Task: estimate the HSE result for L12 Pd3Ti ((111) biaxial strain, ε_∥ = +1.5%, ε_⊥ = 0).
Answer: mean Fermi velocity ⟨v_F⟩ 3.020 10⁵ m/s, energy relative to the unstrained structure 9.286 meV per atom and mean biaxial stress (tension positive) 6.446 GPa

Q: What does TM give for rhombohedral GaVF6 (space group R-3, #148)?
A: The magnetic moment is 0.25 μ_B/atom.

Q: What does r²SCAN+rVV10 give for trigonal Nb3S5Se (space group P3m1, #156)?
A: The density of states within about 0.2 eV of the Fermi energy is 0.924 states/eV per atom.

Task: estimate the r²SCAN+SOC result for Ti2GaGe3 (space group Amm2).
Answer: calculated E_gap 0.00 eV

Q: What does r²SCAN give for cubic FeMn2Si (space group F-43m, #216) (remark: not the ground state; doubtful: the run may have ended in a false, metastable or unconverged electronic or spin state)?
A: The density ρ is 6.714 g cm⁻³, the average nearest-neighbor distance ⟨d_NN⟩ is 2.497 Å, the a-axis length is 5.766 Å and the avg. NN distance at the Fe site (8 neighbors) is 2.497 Å.
Experiment gives it a = 5.672 Å (polycrystal, 295 K, X-ray diffraction).

Q: What does GGA-PBEsol give for trigonal NbTaSrBa3S9 (space group P3m1, #156)?
A: The ΔE_f is -1.58 eV atom⁻¹.

Task: estimate the optB88-vdW result for CaMoN2 (space group P63/mmc) (remark: doubtful: it includes the strain energy of another functional's geometry).
Answer: ΔE_f -1.40 eV atom⁻¹

Q: What does PET-OMat-S+D3(BJ) (machine-learned potential) give for 2H-WSe2 (space group P63/mmc) (+3% shear strain between [11-20] and [0001])?
A: The energy relative to the unstrained structure is 0.897 meV per atom and the τ_shear is 0.455 GPa.

Q: What does GGA-PBEsol give for tetragonal PtK2F4 (space group P4/mmm, #123)?
A: The ΔE_f is -2.08 eV atom⁻¹.

Task: estimate the WC result for rhombohedral NaAsF6 (sodium hexafluoroarsenate) (space group R-3, #148).
Answer: lowest zone-center optical phonon frequency (negative if imaginary) 105.8 cm^-1

Task: estimate the r²SCAN result for monoclinic CrY2N3 (space group C2/m, #12).
Answer: maximum phonon frequency at Γ (simulation cell) 688.3 cm^-1 and largest local magnetic moment (spin contribution) 2.709 μ_B

Task: estimate the SevenNet-0 (machine-learned potential) result for geversite (platinum diantimonide) ((001) biaxial strain, ε_∥ = -2.25%, ε_⊥ = 0).
Answer: lowest zone-center optical phonon frequency (negative if imaginary) 40.24 cm^-1